Computed values

| formula | symmetry | system | observed | method | calculated band gap E_g [eV] |
|---|---|---|---|---|---|
| Cd2 Se5 Sn4 Te1 | P3m1, No. 156 | - | - | v2-sregTM | 0.00 |
| P1 Si1 Te2 Y4 | Imma, No. 74 | - | - | DFT (PBEsol) | 0.00 |
| Cd1 Hg2 S5 Zn2 | R3m, No. 160 | - | - | LAK | 0.96 |
| Hf5In2N3 | R-3m | - | - | WC | 0.00 |
| C3H5NO2 | P-1, No. 2 | - | - | rVV10 | 5.10 |
| lead(II) selenide (PbSe) | Pm-3m, No. 221 | at a pressure of 2 GPa | PbSe (Fm-3m) at ambient pressure: band gap 0.27 eV (powder, diffuse reflectance) | SCAN | 0.00 |
| Bi2 Br1 Cl1 O2 | - | two-dimensional (2D) nanosheet, strained +1% along both in-plane axes | - | hybrid DFT (HSE06) | 3.39 |
| Cr3 S8 Ta1 | R-3m, No. 166 | up-up-down spin configuration | - | hybrid DFT (HSE06) | 0.00 |
| C1 S14 | R-3m, No. 166 | - | - | r2SCANh | 3.43 |
| tetragonal silver indium diselenide | - | - | band gap 1.24 eV (chalcopyrite, direct) | hybrid DFT (HSE06) | 0.98 |
| Ag1 Al5 Cu4 | P4/mmm, No. 123 | -1.2% strain applied along the [110] axis | - | DFT (PBEsol) | 0.00 |
| Ga2 In2 Sb1 Te3 | Imm2, No. 44 | in the unit cell of Al2In2SbTe3 | - | hybrid DFT (HSE06) | 0.00 |
| Ag1 Sb1 Se1 | Pnma, No. 62 | +1.6% strain along the [001] axis, no transverse cell relaxation | - | optB88-vdW | 0.00 |
| Ag1 As1 F1 La1 | P4/nmm, No. 129 | - | - | hybrid DFT (HSE06) | 0.46 |
| Cu1 O3 Sc1 | R-3c, No. 167 | in the unit cell of GdCuO3 | - | PBEsol+DMFT | 0.00 |
| Al1 Ga1 In2 N4 | Imm2, No. 44 | - | - | hybrid DFT (HSE06) | 1.42 |
| C10H18Br2Sb4Te2Sn | P-1, No. 2 | - | - | DFT-LDA | 0.91 |
| magnesium metavanadate (MgV2O6) | P-31m, No. 162 | - | - | evGW0@PBEsol | 3.39 |
| tantala (Ta2O5) | C2/m, No. 12 | +2.4% strain along the [100] axis, no transverse cell relaxation | unstrained Ta2O5 (phase not stated): band gap 3.9 eV | hybrid DFT (HSE06) | 4.50 |
| Ag1 Al15 Nb3 Ni2 | Cm, No. 8 | - | - | DFT (PBEsol) | 0.00 |
| fluorine (F) | P21/c, No. 14 | - | - | HSE06+D3(BJ) | 5.98 |
| half-Heusler ZrIrAs | F-43m | - | - | optB88-vdW | 0.32 |
| gallium(II) bromide (GaBr2) | C2/m, No. 12 | at a pressure of 1.5 GPa | - | DD-PBE0 | 3.81 |
| Co4 Ga3 Mn1 | P4/mmm, No. 123 | - | - | SOGGA11 | 0.00 |
| NaClF | I4/mmm | +1.6% biaxial strain in the (110) plane | - | DFT (r2SCAN) | 2.25 |
| Co3 Sb4 Sr2 | P-4m2, No. 115 | - | - | hybrid DFT (HSE06) | 0.00 |
| Ag2 Cl6 K1 Rb1 | P-1, No. 2 | at a pressure of 2 GPa | - | hybrid DFT (HSE06) | 0.00 |
| Cs3 Nb1 O4 | Imm2, No. 44 | biaxially strained by +0.75% in the (001) plane | - | DFT (PBEsol) | 3.49 |
| Mo2 S1 Te3 | P3m1, No. 156 | - | - | hybrid DFT (HSE06) | 0.00 |
| As4 Ca2 Hg1 Mg1 | I-4m2, No. 119 | - | - | DFT (PBEsol) | 0.00 |
| orthorhombic beryllium silicon nitride | - | - | - | HSE06@PBE | 6.56 |
| C1 Fe2 Ge2 Hf1 Y1 | Cm, No. 8 | at a pressure of 7.5 GPa | - | DFT (r2SCAN) | 0.00 |